Mg4Zn3O7 (P63), (41-50) surface by r2SCAN -> surface energy γ 1.36 J m⁻²
Ru2LaSrO6 (Pmn21, #31) by r2SCAN -> atomic volume 12.3 A^3/atom
AgZn3PdP3O12 (C2/c, #15) by r2SCAN+rVV10 -> G 46 GPa, E 125 GPa
Bi6Pb5Ti9Cs2 (R3m, #160) by r2SCAN+rVV10 -> ΔHf -0.29 eV atom⁻¹
HfMnO3 (R3c, #161), (11-20) facet by r2SCAN+U -> surface energy γ 1.57 J m⁻²
InPS4 (I-4, #82) by r2SCAN+rVV10 -> atomic volume 24.0 A^3/atom [experiment: volume = 23.87 Å³/atom (diffraction)]
Pd4Y4Lu3 (I4/mmm, #139) by r2SCAN -> mass per unit volume 8.31 g/cc, energy above the lowest-energy combination of other phases 52 meV/atom, cohesive energy per atom 4.82 eV atom⁻¹, DOS at EF 0.67 per eV per atom
Sn2Ca3GeTe6 (P-3m1, #164) by HSE06+D3 -> net spin moment 0.00 μB per atom